DFT results

Q: What does r²SCAN give for Ag3Os5Er8 (#221)?
A: The shear modulus is 54 GPa and the modulus of elasticity in tension is 142 GPa.

Task: estimate the r²SCAN result for the (001) face of ordered ZrNbSi2SbSe0.75S0.25 (#99).
Answer: surface energy γ 0.26 J m-2

Task: estimate the r²SCAN result for Ir6Ru4Sb11Te9 (#1).
Answer: shear modulus 74 GPa and modulus of elasticity in tension 185 GPa

Q: What does r2SCAN+rVV10 give for Bi7Mg8 (#164)?
A: The shear modulus is 6 GPa and the modulus of elasticity in tension is 16 GPa.

Task: estimate the r2SCAN+rVV10 result for Na5O3H (#36).
Answer: wavenumber of the lowest optical phonon at the Γ point 40 cm^-1 and highest zone-centre vibrational frequency including the LO shift 3621 cm^-1

Q: What does r2SCAN+rVV10 give for a neutral vacancy on the copper sublattice in CuPdSc2 (#225)?
A: The change in net spin moment caused by a single vacancy is 0.00 μ_B.

Q: What does r²SCAN give for Co2Sr5N4 (#130)?
A: The volume per atom is 21.1 Å3/atom.
As measured, Co2Sr5N4 (P4/ncc) has a volume of 21.27 Å³/atom (295 K, diffraction).

Q: What does an optimally tuned hybrid (PBE-based) give for ordered Ga0.5Al0.5Sb (#115)?
A: The tuned short-range Hartree–Fock exchange fraction is 27.0 % and the position variance ⟨r²⟩ − ⟨r⟩² of the tuning Wannier function is 3.84 Å².

Task: estimate the r²SCAN result for the (101) face of Tc7MoAs15Te (#6).
Answer: molecular H2O adsorption energy (DFT, r2SCAN) -0.89 eV

Q: What does r²SCAN give for Hf8BaC4O8 (#164)?
A: The ρ_calc is 8.83 g/cm^3, the decomposition energy (negative if stable) is 143 meV/atom, the cohesive energy per atom is 7.57 eV/atom and the DOS at the Fermi level is 0.16 per eV per atom.

Task: estimate the r²SCAN result for Ta3Sc6C8Br (#162).
Answer: equilibrium crystal shape (ECS) elongation 1.07, degree of flatness of the equilibrium particle shape 1, largest {hkl} Wulff area fraction 82 %, ⟨γ⟩_Wulff 1.13 J m-2, E_f of a 5 nm nanoparticle -0.632 eV/atom and particle sphericity from the Wulff construction 0.83

Q: What does r²SCAN give for CdInGaGeN4 (I-4)?
A: The magnetic moment per atom is 0.00 μB per atom.

Task: estimate the HSE result for TiAlLaSrO6 (#100).
Answer: computed minimum vertical gap between the valence and conduction bands 3.42 eV

Task: estimate the the study of doping limits (r2SCAN, against HSE06's band edges) result for Cu2ZnO2 (P3121).
Answer: p-type pinning level E_pin − E_VBM -0.45 eV and CBM energy minus n-type Fermi-level pinning energy 0.69 eV

Task: estimate the HSE result for SiC3 (I-42d).
Answer: computed energy gap 2.33 eV

Q: What does r²SCAN give for NbBiRb2O6 (#99)?
A: The incompressibility is 117 GPa.